wurtzite gallium(III) nitride / GW (G₀W₀@PBE) / calculated smallest direct gap 3.115 eV; vs measured: band gap 3.5 eV (hexagonal, 0 K)
TiO2 (titania) [P3221, trigonal], biaxially strained by -0.8% in the (0001) plane / DFT (PBEsol) / calculated smallest direct gap 3.484 eV; vs measured: unstrained TiO2 (anatase, I41/amd): smallest direct gap 3.98 eV (experiment quoted from earlier work)